DFT results

crystal; space group; system; observed; method; remark; V/N [Å³ per atom]
RuIn3; P42/mnm; -; -; r2SCAN+rVV10; -; 22.2
LuNiP2; P4/nmm; -; -; DFT-HSE06; -; 15.6
Pt5Rh3; R-3m; -; -; MACE-MPA-0 (machine-learned potential); -; 15.1
BrI; Cmcm; -3% (001) biaxial strain; -; rev-vdW-DF2; doubtful: it relaxed to a cell whose proportions differ from the given one's by over 8%; 34.6
Pd3Se2; Cmcm; -; -; DFT-PBEsol; -; 16.8
GaLaN2; P3121; uniaxial [0001] strain of -2.4%; -; MACE-MPA-0 (machine-learned potential); -; 15.3
SnO (tin monoxide); I4/m; -; SnO (P4/nmm): volume 18.13 Å³/atom (296 K, diffraction); rev-vdW-DF2; -; 21.8
hollandite titanium dioxide; -; -; TiO2 (P42/mnm): volume 10.41 Å³/atom (diffraction); PET-OMAD-S (machine-learned potential); -; 12.7
O4PtSn; Cmmm; +1.5% (100) biaxial strain; -; DFT-r2SCAN; -; 11.8
CaSSrTe; R3m; -; -; DFT-PBEsol; -; 28.7
rhombohedral holmium oxyfluoride; -; -; -; DFT-r2SCAN; -; 13.1
C6H7FO3; P1; -; volume 8.39 Å³/atom (150 K, diffraction); HSE06+D3; -; 8.3